Simulation summary

[PBE+D3(BJ)] Pt3TeSe5 in Cm, -1.6% biaxial strain in the (010) plane: electronic density of states near the Fermi level (within about 0.2 eV) = 0.282 states/eV per atom, E_strain = 4.987 meV/atom, average in-plane stress (tensile positive) = -2.486 GPa
[DFT (PBE)] ZrPtS2Se2, sheet, +1.5% uniaxial strain in its plane, at right angles to a shortest lattice vector (remark: doubtful): VBM depth below vacuum = 5.36 eV
[rev-vdW-DF2] rhombohedral Li2 Nb1 O6 Ta1 in R3, rhombohedral: calculated minimum direct energy gap = 4.132 eV
[DFT (PBE)] monoclinic Ba1 Cl1 Ge2 Hf1 in Cc, monoclinic, ε = +2.4% along [100], all other strain components zero: electronic density of states near the Fermi level (within about 0.2 eV) = 0.357 states/eV per atom, E_strain = 2.422 meV/atom, uniaxial normal stress (compression negative) = 1.197 GPa
[PET-OMat-S (machine-learned potential)] HfNb3N4 in Cm: volume per atom = 11.1 Å³ per atom
[DFT (PBE)] Hf1 Te4 W1, 2D sheet, biaxial strain ε_∥ = +1%: E_strain = 2.022 meV/atom, mean in-plane stress (σ_xx + σ_yy)/2 (negative in compression) = 0.773 N/m
[r2SCAN meta-GGA] tetragonal Ga2 S2 Te1 in I4/mmm, tetragonal: E_f = -0.03 eV per atom
[PET-OMAD-S (machine-learned potential)] Mg2Cd4ZnSe7 in R3m: Voigt–Reuss–Hill shear modulus = 14.67 GPa, polycrystalline Young's modulus (Hill) = 40.16 GPa, C11 = 74.10 GPa, C12 = 40.60 GPa, C13 = 36.42 GPa, C33 = 82.55 GPa
[DFT (PBE)] monoclinic Bi1 Na1 O2 in C2/c, monoclinic: calculated band gap E_g = 1.23 eV
[PET-OMat-S (machine-learned potential)] In3GaAsSb3 in Cm: volume per atom = 33.0 Å³ per atom
[r2SCAN meta-GGA] defect chalcopyrite CdGa2Se4 in I-4, +1% biaxial strain in the (110) plane: volume per atom = 26.5 Å³ per atom; vs experiment: unstrained CdGa2Se4 (I-4): volume 25.28 Å³/atom (diffraction)
[PET-MAD-S 1.6 (machine-learned potential)] orthorhombic Ge2 Pt1 in Pnnm, orthorhombic, biaxially strained by +1% in the (001) plane: volume per atom = 17.9 Å³ per atom; vs experiment: unstrained Ge2 Pt1 (Pnnm): volume 17.39 Å³/atom (diffraction)
[DFT (PBE)] monoclinic Rh1 Si1 in P21/c, monoclinic, (001) in-plane biaxial strain of -2.25%, no out-of-plane cell relaxation: calculated band gap E_g = 0.00 eV
[DFT (PBEsol)] monoclinic Ti1 W3 in C2/m, monoclinic, uniaxial [010] strain of +1%: electronic density of states near the Fermi level (within about 0.2 eV) = 0.688 states/eV per atom, E_strain = 1.229 meV/atom, uniaxial normal stress (compression negative) = 2.575 GPa
[DFT (PBEsol)] orthorhombic Fe1 Mn1 Ni3 Pd3 in Amm2, orthorhombic: length of lattice vector a = 3.682 Å, b lattice parameter = 7.446 Å, unit-cell edge length c = 7.314 Å, mass density = 10.04 g/cm3, mean nearest-neighbor separation = 2.549 Å, shortest Ni–neighbor distance in the first coordination shell = 2.541 Å
[DFT (PBEsol)] hexagonal ordered Na0.5Li0.5S in P63/mmc, hexagonal, biaxially strained by -3% in the (0001) plane: m_h* (harmonic average over directions) = 0.648 mₑ, E_strain = 9.052 meV/atom, average in-plane stress (tensile positive) = -2.555 GPa